{"compound": "PF3 (phosphorus trifluoride)", "space_group": "Ama2", "method": "rev-vdW-DF2", "calculated bandgap [eV]": 5.66}
{"compound": "Ni3Co3Ga2", "space_group": "Pmmm", "method": "TASK", "calculated bandgap [eV]": 0.00}
{"compound": "NaPbRhH6", "space_group": "F-43m", "method": "BEEF-vdW", "calculated bandgap [eV]": 2.07}
{"compound": "Tl2SiS3", "space_group": "C2/m", "method": "HSE12s", "calculated bandgap [eV]": 2.72, "lab value": "Tl2SiS3 (P-1): band gap 2.6 eV"}
{"compound": "PdSe", "space_group": "R-3m", "system": "on the lattice of PtSe", "method": "HISS", "calculated bandgap [eV]": 0.00, "lab value": "unstrained PdSe (P42/m): band gap 0.2 eV (thermal gap)"}
{"compound": "Mo2Co3Al", "space_group": "Cmmm", "system": "on the lattice of Ti2Co3Al", "method": "DFT-PBEsol", "calculated bandgap [eV]": 0.00}
{"compound": "CsTaI6", "space_group": "C2/m", "method": "DFT-r2SCAN", "calculated bandgap [eV]": 1.19}
{"compound": "MgGeO3", "space_group": "P21/m", "method": "DFT (LDA)", "calculated bandgap [eV]": 3.16, "lab value": "MgGeO3 (Pbca): optical gap 5.68 eV (polycrystal, 295 K, diffuse reflectance)"}
{"compound": "NaCaInF6", "space_group": "P3", "method": "DFT-r2SCAN", "calculated bandgap [eV]": 5.33}
{"compound": "Ga3AlN3P", "space_group": "R3m", "system": "-1% biaxial strain in the (0001) plane", "method": "DFT-PBEsol", "remark": "doubtful: the gap is so narrow that the bands may be crossed or inverted", "calculated bandgap [eV]": 0.11}
{"compound": "V5Te4", "space_group": "I4/m", "system": "+0.75% shear strain between [001] and [110]", "method": "DFT-r2SCAN", "remark": "doubtful", "calculated bandgap [eV]": 0.00}
{"compound": "Na2MnSnS4", "space_group": "I-4", "method": "DFT-HSE06", "calculated bandgap [eV]": 2.77, "lab value": "NaSn0.5Mn0.5S2 (alloy, trigonal, R-3m): band gap 0.7 eV"}
{"compound": "BClBrI", "space_group": "P21/m", "system": "+1% biaxial strain in the (010) plane, other dimensions held", "method": "evGW0@r²SCAN", "calculated bandgap [eV]": 6.75}
{"compound": "NiPd5Si3", "space_group": "I-4m2", "method": "DFT-HSE06", "calculated bandgap [eV]": 0.00}
{"compound": "C6H2F4O2", "space_group": "P21/c", "system": "+3% biaxial strain in the (010) plane", "method": "DD-RSH-CAM", "calculated bandgap [eV]": 6.63}
{"compound": "GaAl4P4As", "space_group": "R3m", "method": "DFT-HSE06", "calculated bandgap [eV]": 2.08}